Simulation summary

Calculations on Ga2AsSb (P3m1) with SevenNet-0 (machine-learned potential) yield an enthalpy of formation of -0.22 eV atom⁻¹.

Calculations on zinc blende indium monobismuthide with DFT (PBEsol) yield a length of lattice vector a of 6.702 Å, a ρ of 7.144 g/cm³, a mean nearest-neighbour distance of 2.902 Å, a minimum distance from Bi to its nearest neighbors of 2.902 Å and a first-shell Bi bond distance (max.) of 2.902 Å.

With DFT (PBE), we obtain for Mn2NiGaAl4 (Pmmm) a ρ of 5.244 g/cm³, a mean nearest-neighbour distance of 2.610 Å, a length of lattice vector a of 2.803 Å, a b lattice parameter of 5.542 Å, a unit cell dimension c of 7.057 Å and an average distance from the Ga site to its 12 nearest neighbors of 2.740 Å.

Calculations on In2Ga2SSe3 (P3m1) with r2SCAN+D3(BJ) yield a mean atomic volume of 26.2 Å³ per atom.

With DFT (PBEsol), we obtain for Pd2TeSe3 (P2_1) (ε_biax = -2.25% in the (010) plane) a first-shell Pd bond distance (max.) of 2.690 Å and a strain perpendicular to the (010) plane of 3.030 %.

Calculations on CaY (Pm-3m) with DFT (PBE) yield an incompressibility of 28 GPa.

Measurements on unstrained SiO2 (P41212) find a volume of 14.27 Å³/atom (296 K, diffraction). With Vashishta (force field), we obtain for α-cristobalite silicon(IV) oxide (ε_biax = +1.2% in the (001) plane) a mean atomic volume of 13.8 Å³ per atom.

Calculations on CdZnTe2 (P3m1) with PW91 (remark: doubtful: it includes the strain energy of another functional's geometry) yield an enthalpy of formation of -0.44 eV atom⁻¹.

Calculations on ZrN (zirconium(III) nitride) (P6_3/mmc) (ε_biax = -1.5% in the (0001) plane) with DFT (PBEsol) yield a DOS near E_F (about ±0.2 eV) of 0.277 states/eV per atom, a total energy per atom referenced to zero strain of 10.13 meV atom⁻¹ and an avg. in-plane stress (+ = tension) of -9.068 GPa.

Calculations on CoPtNi2Si4 (Pm) with DFT (PBE) yield a length of lattice vector a of 5.236 Å, a b lattice parameter of 3.382 Å, a unit cell dimension c of 5.826 Å, a ρ of 7.788 g/cm³, a mean nearest-neighbour distance of 2.313 Å and a β angle of the conventional unit cell of 90.14 deg.

Calculations on NiCu (Pm-3m) with DFT (PBE) yield a Fermi-surface average of v_F of 2.045 10⁵ m/s and a maximum local spin moment of 0.202 μ_B.

Calculations on ScSi2TaO8 (I-4m2) (ε_biax = +1.5% in the (110) plane) with rSCAN yield an electron band mass of 1.57 m0.